Simulation summary

t-O₂Zr, +1% biaxial strain parallel to (110); PBEsol; softest optical mode frequency at q = 0 (negative if unstable) 95.45 1/cm; ε_∞ (isotropic average) 5.571; long-wavelength index of refraction (isotropic average) 2.360; vs lab value: O2Zr (tetragonal, P42/nmc): refractive index = 2.05 (film, visible region, approximate); unstrained O2Zr (tetragonal, P42/nmc): electronic permittivity = 4.9 (average over directions)
TaNb₅P₆ (tantalum niobium phosphide) (Imm2), -2.4% biaxial strain parallel to (010); r2SCAN; density of states within about 0.4 eV of the Fermi energy 0.198 states/eV per atom
ordered AgIn₀.₅Ga₀.₅Te₂ (Fmm2); LDA; bulk modulus B 52 GPa
ordered In₀.₅Ga₀.₅Te (I222), +1% biaxial strain parallel to (100); WC; volume per atom 29.7 A^3/atom
TaOS (Cmmm), at 6 GPa; PBE; calculated energy gap 0.00 eV
Br₂MnO₂Ti (Pmm2); LDA; enthalpy of formation -2.10 eV/atom
ordered Ge₀.₁₂₅Si₀.₈₇₅ (Cm), at a pressure of 0.5 GPa; Tersoff (force field); softest optical mode frequency at q = 0 (negative if unstable) 142.9 1/cm
vacancy-ordered double perovskite Cl₆Cs₂Pb; PBE; bulk modulus B 8 GPa
TaRu (P4/mmm); PET-OMat-S (machine-learned potential) (remark: without LO-TO splitting); ω_max(Γ) 146 1/cm
Ni₃Sn₃Sb (nickel tin antimonide) (Cm), +1% biaxial strain parallel to (100); vdW-DF-C09; density of states within about 0.2 eV of the Fermi energy 0.447 states/eV per atom; total energy per atom referenced to zero strain 1.903 meV atom⁻¹; avg. in-plane stress (+ = tension) 1.672 GPa
K₂NiO₂ (potassium nickel oxide) (I4/mmm), -3% biaxial strain parallel to (001); PBEsol; out-of-plane strain normal to (001) 1.581 %
HfNbTi₂Si₄ (hafnium niobium titanium silicide) (Pmmm), +1.6% biaxial strain parallel to (100); PBEsol; a 3.571 Å; cell parameter along the b axis 4.490 Å; unit cell dimension c 7.709 Å; theoretical density 6.440 g/cc; average nearest-neighbor distance ⟨d_NN⟩ 2.613 Å; shortest center-to-vertex distance in the Hf coordination polyhedron 2.683 Å
CrB-type YSi (Cmcm); MS2; calculated energy gap 0.00 eV; vs lab value: band gap = 0 eV (metallic, no gap)
AsBaISr (R3m); PBEsol; enthalpy of formation -1.53 eV/atom
GeMgO₃ (P4mm), at a pressure of 1 GPa; PBE+D3(BJ); volume per atom 11.3 A^3/atom; vs lab value: GeMgO3 (C2/c) at ambient pressure: volume = 10.88 Å³/atom (293 K, diffraction)
YSc2InN4 (P2/m), +2.4% biaxial strain in the (001) plane; PBEsol; volume per atom 12.8 A^3/atom
intermetallic LaLi₂In (Fm3̄m), at a pressure of 0.5 GPa; PBE (remark: without LO-TO splitting); ω_max(Γ) 310 1/cm
zinc-blende CdTe (F4̄3m), uniaxially strained by +1.6% along [001]; GW (G0W0@PBE); calculated energy gap 1.21 eV; vs lab value: unstrained CdTe (F-43m): band gap = 1.45 eV (bulk)
La2CuGa (P4/mmm); MACE-MPA-0 (machine-learned potential) (remark: without LO-TO splitting); ω_max(Γ) 119 1/cm
Hf₂CrN₃ (hafnium chromium nitride) (P3̄m1); PW91 (remark: not the ground state); density of states within about 0.2 eV of the Fermi energy 0.326 states/eV per atom; spin polarisation near the Fermi level -4.16 %; max. atomic spin moment m_s 2.142 μ_B
As₄CLa₄Ti (P6̄m2); PET-OMat-S (machine-learned potential) (remark: without LO-TO splitting); ω_max(Γ) 416 1/cm
MnP-type GeNi; PBE; a 5.376 Å; cell parameter along the b axis 3.496 Å; unit cell dimension c 5.832 Å; theoretical density 7.959 g/cc; average nearest-neighbor distance ⟨d_NN⟩ 2.352 Å; vs lab value: a = 5.4, b = 3.45, c = 5.85 Å (powder, X-ray diffraction, on the paper's own axes)
Ta4CN (P31m), +1% biaxial strain in the (0001) plane; SevenNet-0 (machine-learned potential); total energy per atom referenced to zero strain 2.707 meV atom⁻¹; avg. in-plane stress (+ = tension) 3.134 GPa
intermetallic PdAu₂In₃ (Cmmm), -1% biaxial strain parallel to (100); PBEsol (remark: doubtful); density of states within about 0.4 eV of the Fermi energy 0.368 states/eV per atom; total energy per atom referenced to zero strain 1.536 meV atom⁻¹